Computed values

According to GGA-PBEsol, Co2CuIn [P4/mmm] (remark: doubtful: it relaxed to a cell whose proportions differ from the given one's by over 8%) has a mean atomic volume of 12.8 A^3/atom.
At the GGA-PBEsol level, Fe5RhNi2 [I4/mmm, No. 139] shows a mean atomic volume of 11.4 A^3/atom.
At the rMS-RPBEl level, CeAg3Sb2 [P-3m1] shows a mean atomic volume of 22.9 A^3/atom.
According to GGA-PBEsol, Mn2CrSi [I4/mmm, No. 139] (remark: doubtful) has a mean atomic volume of 11.0 A^3/atom.
According to r2SCAN+SOC, Zr2O [P4_2/mnm, No. 136] has a mean atomic volume of 16.0 A^3/atom.
At the rVV10 level, TaNbSe [P4mm, No. 99] (P4mm order with 54% unlike pairs) shows a mean atomic volume of 19.8 A^3/atom.
At the HSE level, FeCo10Ni [Pmm2, No. 25] (at 15 GPa) shows a mean atomic volume of 10.6 A^3/atom.
According to r2SCAN+rVV10, C16H4Cl4N4 [P-1, No. 2] (+1% biaxial strain in the (001) plane) has a mean atomic volume of 12.3 A^3/atom. Experiment gives unstrained C16H4Cl4N4 (P-1) a volume of 12.89 Å³/atom (296 K, diffraction).
At the PET-OMat-S (machine-learned potential) level, Na3PuO4 [Fmmm] (+3.6% biaxial strain in the (001) plane) shows a mean atomic volume of 14.3 A^3/atom. In experiments on unstrained Na3PuO4 (Fmmm), the volume is 13.32 Å³/atom (298 K, diffraction).
According to MACE-MPA-0 (machine-learned potential), CaP2GeO6 [R-3, No. 148] (remark: doubtful: it relaxed to a cell whose proportions differ from the given one's by over 8%) has a mean atomic volume of 14.1 A^3/atom.
According to PET-OMat-S (machine-learned potential), CaPdGa [P2_1/c, No. 14] (+3% biaxial strain in the (100) plane) has a mean atomic volume of 21.9 A^3/atom.
At the GGA-PBEsol level, RbKCo4Te4 [C2/m, No. 12] (spins alternating (110) planes) shows a mean atomic volume of 22.8 A^3/atom.
According to WC, GeSi5N8 [F-43m, No. 216] has a mean atomic volume of 8.7 A^3/atom.
According to HSEsol+SOC, La3RhTe2 [I4/mmm, No. 139] has a mean atomic volume of 30.9 A^3/atom.
At the GGA-PBEsol level, Cd4SSe3 [Pmm2, No. 25] shows a mean atomic volume of 27.2 A^3/atom.
At the HISS level, Fe3C2 [Cmcm, No. 63] (remark: doubtful: it relaxed to a cell whose proportions differ from the given one's by over 8%) shows a mean atomic volume of 9.6 A^3/atom.
At the GGA-PBEsol level, NbMn2Ga [Fm-3m, No. 225] (no spin) shows a mean atomic volume of 12.8 A^3/atom.
At the BEEF-vdW level, Mg2La3Sn [Cmmm, No. 65] shows a mean atomic volume of 31.3 A^3/atom.
According to rVV10, C4H12Si [Pnma, No. 62] has a mean atomic volume of 9.0 A^3/atom.
At the r²SCAN level, SrTiB4 [P6/mmm] shows a mean atomic volume of 10.9 A^3/atom.
According to PET-MAD-S 1.6+D3(BJ) (machine-learned potential), Na2PdI6 [R-3, No. 148] has a mean atomic volume of 33.7 A^3/atom.
At the r2SCAN-L level, CaFeNiSi2 [I-4m2, No. 119] (-1% biaxial strain in the (001) plane) shows a mean atomic volume of 14.8 A^3/atom.
At the HSE level, PtBiS [P2_13, No. 198] shows a mean atomic volume of 21.0 A^3/atom.
According to OFR2, SnAu [R-3m, No. 166] has a mean atomic volume of 22.4 A^3/atom. In the lab, SnAu (P63/mmc) shows a volume of 22.35 Å³/atom (diffraction).